Simulation summary

- tetragonal MnScO<sub>4</sub> (space group I4<sub>1</sub>/a): r²SCAN net spin moment 0.0 μ_B/atom
- orthorhombic NaTlTaF<sub>7</sub> (space group Cmcm): HSE calculated bandgap 6.3 eV
- tetragonal HgFe(SCN)<sub>4</sub> (ferrous mercury thiocyanate) (space group I-4): r²SCAN atomic volume 20 Å3/atom
- tetragonal Na<sub>4</sub>BaI<sub>5</sub> (space group P4/nmm): r²SCAN largest local moment 0.24 Bohr magnetons, magnetisation μ<sub>0M</sub> 0.03 T, lowest energy among non-FM spin configurations, referenced to FM 0.0 meV per magnetic atom
- MgInPTe (space group Pmn21): HSEsol atomic volume 29 Å3/atom
- orthorhombic CsRbSe (space group Pnma): r²SCAN+rVV10 net spin moment 0.0 μ_B/atom
- tetragonal ZrTi<sub>2</sub>W<sub>2</sub> (space group I4/mmm): GGA-PBE net spin moment 0.0 μ_B/atom
- cubic InCl (indium monochloride) (space group Fm-3m): HSE calculated bandgap 2.0 eV
- LuYAl2O6 (space group Pmn21): GW (G0W0@r²SCAN) calculated bandgap 8.7 eV
- monoclinic LuSbO<sub>4</sub> (space group P2<sub>1</sub>/c): GGA-PBE atomic volume 13 Å3/atom
- triclinic ZnIn<sub>3</sub>AsSe<sub>4</sub> (space group P1): r²SCAN ρ 5.28 g/cm3, formation energy ΔE<sub>cp</sub> relative to the most competing phases 4 meV per atom, cohesive energy of the solid 3.08 eV/atom
- monoclinic ordered AgTe<sub>0.5</sub>S<sub>1.5</sub> (space group Cc): r²SCANh atomic volume 24 Å3/atom; vs lab value: volume = 22.90 Å³/atom (diffraction)
- tetragonal Cs<sub>2</sub>MnBr<sub>5</sub> (space group P4/mmm): r²SCAN+U energy difference ΔE = E(AFM) − E(FM) with both states in the same structure -37.1 meV per magnetic atom, Δ(E_↑↓ − E_↑↑) per 1% increase in cell volume -0.33 meV per magnetic atom, volume expansion with ferromagnetically aligned spins relative to antiferromagnetically aligned spins -0.16 %, local moment size ratio m<sub>FM</sub>/m<sub>AFM</sub> 1.01
- trigonal K<sub>4</sub>MnN<sub>3</sub> (space group P-31m): r²SCAN E<sub>form</sub> -0.2 eV/atom
- LaRuC (space group P4/nmm), no spin: GGA-PBE calculated bandgap 0.0 eV
- monoclinic NiTa<sub>3</sub>S<sub>6</sub> (space group Cm): r²SCAN atomic volume 17 Å3/atom
- Mg₂ThI₆ (space group #156): r²SCAN+rVV10 decomposition energy for loss of solid I 1.82 eV per I atom, mass of iodine liberated in step 1 relative to initial sample mass 48.7 %
- orthorhombic RbLuHf<sub>2</sub>O<sub>6</sub> (space group Ima2): r²SCAN+rVV10 calculated bandgap 4.9 eV
- vacancy-ordered double perovskite cesium hexachlorotellurate(IV): HSEsol net spin moment 0.0 μ_B/atom
- orthorhombic Fe<sub>2</sub>OsAs<sub>6</sub> (space group Pnnm): r²SCAN formation energy ΔE<sub>cp</sub> relative to the most competing phases 14 meV per atom
- α-VO(SO4) (space group P4/n): r²SCAN net spin moment 0.1 μ_B/atom
- beta-CsCrI3 (space group Pbcn): GGA-PBE largest local moment 3.59 Bohr magnetons, magnetisation μ<sub>0M</sub> 0.00 T, lowest energy among non-FM spin configurations, referenced to FM -17 meV per magnetic atom; vs lab value: ordered moment = 3.16 μB (β, for Cr, 1.2 K, neutron diffraction)
- triclinic Cu<sub>5</sub>F<sub>14</sub> (space group P-1): r²SCAN largest local moment 1.14 Bohr magnetons, magnetisation μ<sub>0M</sub> 0.05 T
- cubic FeGe<sub>2</sub> (iron digermanide) (space group Fm-3m): r²SCAN net spin moment 0.0 μ_B/atom
- trigonal Ni<sub>2</sub>Ta<sub>6</sub>C<sub>3</sub>S<sub>6</sub> (space group P-3m1): r²SCAN+rVV10 smallest principal plasma frequency 0.54 eV, maximum plasma frequency over all directions 2.07 eV, rms group velocity of electrons at the Fermi energy 3.33 10⁵ m/s, resistivity × mean free path (ρλ) 66.3 10⁻¹⁶ Ω m², minimum ρλ over the transport axes 46.9 10⁻¹⁶ Ω m², ρλ along the worst axis 383.4 10⁻¹⁶ Ω m²
- triclinic (C<sub>2</sub>H<sub>6</sub>SBr)<sub>2</sub>(TeBr<sub>6</sub>) (space group P-1): rev-vdW-DF2 atomic volume 19 Å3/atom
- cubic Nb<sub>2</sub>VRe (space group Fm-3m): r²SCAN net spin moment 0.1 μ_B/atom
- Sr5Sn2P6 (space group Pbam), start: r²SCAN: G0W0@r²SCAN minimum direct G0W0 band gap (r2SCAN starting point) 1.28 eV, offset of the smallest direct gap above the band gap in G0W0 starting from r2SCAN 0.03 eV
- cubic Pd<sub>4</sub>SnSb<sub>12</sub> (space group Im-3): r²SCAN shear modulus G 24 GPa, elastic modulus (E) 64 GPa
- triclinic Mn(OH)<sub>3</sub> (manganese trihydroxide) (space group P1): r²SCAN+rVV10 E<sub>form</sub> -1.4 eV/atom; vs lab value: Mn(OH)3 (phase not stated): formation enthalpy = -221 kcal/mol (298 K)
- KBC7 (space group P-6m2), no spin: r²SCAN K<sub>0</sub> 106 GPa
- trigonal EuAl<sub>2</sub>Ge<sub>2</sub> (space group P-3m1): r²SCAN shear modulus G 43 GPa, elastic modulus (E) 106 GPa